In2AlGaAs2P2 (Pmm2), 1 + 1 superlattice / GW (G0W0 from PBE) / calculated band gap: 1.32 eV
antiperovskite Y3AlC / MS2 / calculated band gap: 0.00 eV
WMoSe4 (P-6m2) / AM05 / calculated band gap: 0.77 eV [observed: Mo0.5W0.5Se2 (monolayer, P63/mmc): optical gap = 1.57 eV (monolayer, 300 K, photoluminescence)]
ScNbO4 (#65) / PBE0 / calculated band gap: 4.33 eV [observed: ScNbO4 (P2/c): optical gap = 4.8 eV (from a fit with excitons, not a Tauc plot, at room temperature, by diffuse reflectance, on a powder)]
MgZnSnSiO6 (R3), 2 + 2 superlattice / GGA-PBEsol / calculated band gap: 2.52 eV
InGaS2, sheet, two layers, turned 180°, S over a hollow / PBE+D3 / calculated band gap: 1.43 eV
GaTe, two-dimensional crystal, parallel-stacked bilayer, Te on top of Ga / HSE06@PBE / calculated band gap: 1.36 eV
In3AlAs2P2 (Pmm2), 2 + 2 superlattice / PBE+D3(BJ) / calculated band gap: 0.37 eV
ordered ZnS0.5Te0.5 (#115) / HSE06@PBE / calculated band gap: 1.86 eV [observed: ZnS0.5Te0.5 (alloy): band gap = 2.36 eV]
LiAgGa2O4 (#156), m/n superlattice, m = 1, n = 1 / HSEsol / calculated band gap: 0.16 eV
SnSe2, two-dimensional crystal, 2L, parallel orientation, Se eclipsing Se / PBE+D3(BJ) / calculated band gap: 0.71 eV
Ni7Sn2Si2 (#156), m/n superlattice, m = 2, n = 2 / r2SCAN+rVV10 / calculated band gap: 0.00 eV